DFT results

Formula	Space group	Case	Method	Remark	Result	experiment
cubic Sr₂FeH₆	Fm3̄m	-	PET-OMAD-S (machine-learned potential)	-	atomic volume 11 Å^3/atom	-
trigonal HfMn₂Pt₉	P3̄m1	-	PBEsol	-	enthalpy of formation -0.6 eV/atom	-
RuIr7	Fm-3m	-	r2SCAN	doubtful	average DOS within approximately ±0.2 eV of the Fermi level 0.920 states/eV per atom	-
orthorhombic AgPtCuAl	Pmmm	-	PET-MAD-S 1.6 (machine-learned potential)	doubtful: the cell and its end members may not have kept one structure	energy of mixing ΔE_mix (reference states: Pt₂CuAl and Ag₂CuAl, both in space group P4/mmm) -6.204 meV atom⁻¹	-
rhombohedral AuCNS	R3m	-	HSE06	-	calculated min. direct gap 2.421 eV	-
trigonal MgHgZnSe₃	P3m1	-	PET-MAD-S 1.6 (machine-learned potential)	without LO-TO splitting	highest Γ-point phonon frequency 303 1/cm	-
trigonal Cd₃Zn₃S₂Te₄	P3m1	sheared by +1.12% between the [11̄00] and [0001] axes	HSE06	-	lowest zone-centre optic mode frequency (negative when imaginary) 21.88 1/cm	-
monoclinic CdZn₂SSe₂	Cm	-	PET-MAD-S 1.6 (machine-learned potential)	-	lowest zone-centre optic mode frequency (negative when imaginary) 54.46 1/cm; lattice thermal conductivity at room temperature, averaged over x, y and z 7.529 W/mK; mean κ_lat of the monoisotopic crystal at room temperature 7.735 W/mK	-
BiSbAs2	R3m	+1% uniaxial strain along [1-100]	optPBE-vdW	-	average DOS within approximately ±0.2 eV of the Fermi level 0.163 states/eV per atom; mean Fermi velocity ⟨v_F⟩ 4.639 10⁵ m/s; E(ε) − E(0) 0.532 meV atom⁻¹; uniaxial stress (tension positive) 0.579 GPa	-
trigonal Hf₆CNO	P312	-	MS-B86bl	-	calculated band gap E_g 0.0 eV	-
Ga5N2P2Sb	R3m	-	PET-OMat-S (machine-learned potential)	-	lowest zone-centre optic mode frequency (negative when imaginary) 41.16 1/cm	-
BaLuPd2P2	P-3m1	on the lattice of BaLaPd2P2	PBEsol	-	average DOS within approximately ±0.2 eV of the Fermi level 0.233 states/eV per atom; orientationally averaged unscreened plasma frequency 3.665 eV; ħω_p,ab 4.477 eV; ħω_p,c 0.468 eV; directionally averaged resistivity–mean free path product 26.64 10⁻¹⁶ Ω m²; (ρλ)_ab 17.86 10⁻¹⁶ Ω m²	-
Zn2CuAl3	P-3m1	-	MACE-MPA-0 (machine-learned potential)	-	lowest zone-centre optic mode frequency (negative when imaginary) 30.93 1/cm	-
tetragonal ordered In₀.₂Al₀.₈Sb	I4̄	-	r2SCAN	-	bulk modulus K 53 GPa	-
monoclinic PbN₃Cl	P2₁/m	[001] axis strained uniaxially by +1.6%	r2SCAN	-	E(ε) − E(0) 0.466 meV atom⁻¹; uniaxial stress (tension positive) 0.535 GPa	-
monoclinic Fe₂Co	C2/m	-	PBEsol	-	magnetic moment per atom 2.3 μ_B/atom	-
2H-SiC	P63mc	-0.75% biaxial strain in the (11-20) plane	PBEsol	-	atomic volume 10 Å^3/atom	unstrained SiC (P63mc): volume = 10.34 Å³/atom (diffraction)
monoclinic ordered BeZnSe₀.₅S₁.₅	Cm	-	PBEsol	-	longitudinal acoustic velocity (polycrystalline average) 6.058 km s⁻¹; aggregate shear-wave velocity V_S 3.402 km s⁻¹; Debye temperature from elastic constants 436.3 K	-
Cd2Pb2SeS3	C2	-	GLLB-SC	-	hole effective mass (harmonic mean over directions) 0.415 m_e	-
A15 Cr₃Pt	-	-	AM05	-	atomic volume 12 Å^3/atom	volume = 13.08 Å³/atom (diffraction)
gamma-CsPbI₃	-	(001) plane strained biaxially by +1%	r2SCAN	-	lowest zone-centre optic mode frequency (negative when imaginary) 16.47 1/cm	-
tetragonal Ir₃Ga₂Al	P4/mmm	-	r2SCAN	without LO-TO splitting	highest Γ-point phonon frequency 378 1/cm	-
rhombohedral Rb₂PbGeBr₆	R3̄	under 3 GPa	r2SCAN	-	calculated band gap E_g 1.4 eV	-
CdB2O4	Cccm	+0.8% uniaxial strain along [100]	PET-OMat-S (machine-learned potential)	-	E(ε) − E(0) 0.828 meV atom⁻¹; uniaxial stress (tension positive) 3.362 GPa	-